First-principles data

Calculations on MgZrIrNi (space group F-43m) with DFT-LDA yield a volume of 15 Å³/atom.

With r²SCAN, we obtain for antiperovskite Sr3PbO (space group Pm-3m) (+2% biaxial strain in the (110) plane) a density of 5.666 g/cm³, a mean distance to the nearest neighbour of 2.812 Å, a shortest distance from Pb to its first shell of neighbours of 3.626 Å, a longest distance from Pb to its first shell of neighbours of 3.727 Å and a strain normal to the (110) plane of -0.766 %.

With r²SCAN, we obtain for ScBi2O4F (space group C2/m) (cell parameters taken from Bi2TlO4F) (remark: without LO-TO splitting) a highest zone-center phonon of 501 cm-1.

Calculations on ZrZnAg2Te4 (space group I-4) with GGA-PBEsol yield a formation energy of -0.3 eV/atom.

With GGA-PBEsol, we obtain for TlSbTeO6 (space group P312) a theoretical smallest direct gap of 1.735 eV.

Calculations on Cu2ZnSnS4 (space group I-4) with r²SCAN yield a lowest optical phonon at the zone centre (negative if imaginary) of 77.13 cm⁻¹, a mean lattice thermal conductivity at 300 K of 9.622 W/(m K), a lattice thermal conductivity across the c axis at 300 K of 9.610 W/(m K), a lattice thermal conductivity along the c axis at 300 K of 9.647 W/(m K) and a mean lattice thermal conductivity at 300 K with a single isotope of each element of 9.730 W/(m K). Experimentally, it has a thermal conductivity of 5.1 W/(m K) (single crystal, 295 K, 3-omega method) and a thermal conductivity of 4.72 W/(m K) (300 K).

Calculations on TaHf3N4 (space group Pmm2) (+0.75% [100] uniaxial strain) with r²SCAN yield a volume of 11 Å³/atom.

With LAK, we obtain for InScY2N4 (space group Cmmm) (+2.4% (001) biaxial strain) a theoretical band gap of 1.3 eV.

Calculations on Pd5Ru (space group P-62m) (+3% strain along the [11-20] axis, no transverse cell relaxation) with r²SCAN yield a lowest optical phonon at the zone centre (negative if imaginary) of 86.65 cm⁻¹.

With r²SCAN, we obtain for TaNb2Os3Rh6 (space group C2/m) a volume of 15 Å³/atom.

With DFT-LDA, we obtain for ZnCN2 (space group R-3m) a lowest optical phonon at the zone centre (negative if imaginary) of 218.5 cm⁻¹.

Calculations on Mg3N2 (space group R-3c) (-0.5% [0001] uniaxial strain) with r²SCAN yield a theoretical smallest direct gap of 1.859 eV. Measurements on unstrained Mg3N2 (anti-bixbyite, Ia-3) find a band gap of 2.8 eV.

Calculations on PdRb2F2Br2 (space group Pmm2) with r²SCAN yield a formation energy of -1.9 eV/atom.

Calculations on WV (space group Pm-3m) ((1+1) SL) with PET-OMAD-S (machine-learned potential) yield a volume of 14 Å³/atom.

With B1WC, we obtain for TaZrScO6 (space group P42nm) (-2.4% (001) biaxial strain) a theoretical band gap of 4.9 eV.

Calculations on Bi2Au2Ba (space group P21/m) (cell parameters taken from BaAu2Sb2) with r²SCAN (remark: without LO-TO splitting) yield a highest zone-center phonon of 144 cm-1.